Calculated properties

HSE06@PBE predicts that wurtzite AlN has a calculated smallest direct gap of 5.391 eV. In the lab, AlN (P63mc) shows a band gap of 6.2 eV (2H, 300 K). GFN1-xTB (tight binding) predicts that ordered Si₀.₂₅Ge₀.₇₅ (space group P3m1) (under biaxial strain of +0.75% in the (0001) plane) has a calculated smallest direct gap of 0.553 eV. DFT (r2SCAN) predicts that fluorite-type SnO2 (space group Fm-3m) (on the lattice of ZrO2) has a calculated smallest direct gap of 2.107 eV. When SnO2 (P42/mnm) is measured, the band gap is 3.6 eV (n-type). DFT (r2SCAN) predicts that Cd1 K1 Sb1 (space group P4/nmm) (under biaxial strain of -2% in the (001) plane) has a calculated smallest direct gap of 0.218 eV. DFT (LDA) gives SrPbTi2O6 (space group Pmm2) a calculated smallest direct gap of 2.799 eV. hybrid DFT (HSE06) predicts that a 2D sheet of Sc2 Sn1 Te4 has a calculated smallest direct gap of 1.557 eV. vdW-DF-C09 gives MgZnO2 (space group Ima2) a calculated smallest direct gap of 1.835 eV. When MgZnO2 (alloy, P63mc) is measured, the band gap is 4.5 eV (film). PBE0 predicts that Ge1 P2 Pb1 (space group P3m1) has a calculated smallest direct gap of 1.621 eV. DFT-PBEsol predicts that ordered Si₀.₅Ge₀.₅ (space group Pmm2) has a calculated smallest direct gap of 0.507 eV. DFT-PBEsol gives sinoite (Si₂N₂O) (-1% [001] uniaxial strain) a calculated smallest direct gap of 4.997 eV. hybrid DFT (HSE06) gives wurtzite CdO (space group P63mc) a calculated smallest direct gap of 1.122 eV. Measurements on CdO (rocksalt, Fm-3m) find a smallest direct gap of 2.3 eV (optical band gap). PBE0 gives Li1 S6 Sb1 Ti2 (space group R3) (uniaxial ε_[0001] = +1.5%, ε⊥ = 0) a calculated smallest direct gap of 1.985 eV. HSE06@PBE gives I3 P1 (space group R3̄) a calculated smallest direct gap of 2.853 eV. WC predicts that 2H delafossite CuGaO₂ has a calculated smallest direct gap of 1.837 eV. Experiment gives CuGaO2 (Pna21) a band gap of 1.47 eV (powder, diffuse reflectance absorption edge). r2SCANh gives Ge9Si (space group I-4m2) (+2.25% shear strain between [100] and [001]) (remark: doubtful: the step to a band edge, which was taken from another method's bands, may not hold here) a calculated smallest direct gap of 0.935 eV. rev-vdW-DF2 predicts that Bi3 Ge1 Sb1 Se7 (space group P3m1) has a calculated smallest direct gap of 0.180 eV. DFT (LDA) gives Ba2ZrTiO6 (space group P4mm) (on the lattice of Pb2ZrTiO6) a calculated smallest direct gap of 2.178 eV. DFT-PBE gives Ge8SSe7 (space group Pm) (-1.5% biaxial strain in the (001) plane) a calculated smallest direct gap of 0.417 eV. hybrid DFT (HSE06) predicts that In1 Te1 (space group P6₃/mmc) (under biaxial strain of -2.4% in the (0001) plane) has a calculated smallest direct gap of 1.312 eV. Measurements on In1 Te1 (P63/mmc) find a band gap of 2.1 eV (film, 1 layer, scanning tunnelling spectroscopy). PBE0@PBE gives ordered Sr₀.₅Ca₁.₅ZnP₂ (space group Amm2) a calculated smallest direct gap of 1.883 eV. HSE06@PBE predicts that ordered AlP₀.₅As₀.₅ (space group R3m) (under biaxial strain of +3% in the (0001) plane) has a calculated smallest direct gap of 2.383 eV. PBE0 gives ordered Sn₀.₈₇₅Si₀.₁₂₅ (space group P3m1) (under biaxial strain of -0.75% in the (101̄0) plane) (remark: doubtful: the step to a band edge, which was taken from another method's bands, may not hold here) a calculated smallest direct gap of 0.715 eV. r2SCAN+D3(BJ) gives Ga1 Hg1 Se1 Te1 (space group P6̄m2) (remark: doubtful: the gap is so narrow that the bands may be crossed or inverted) a calculated smallest direct gap of 0.420 eV. r2SCAN+D3(BJ) predicts that ordered Mg₀.₅Zn₀.₅Te (space group R3m) (under 0.5 GPa) has a calculated smallest direct gap of 1.964 eV.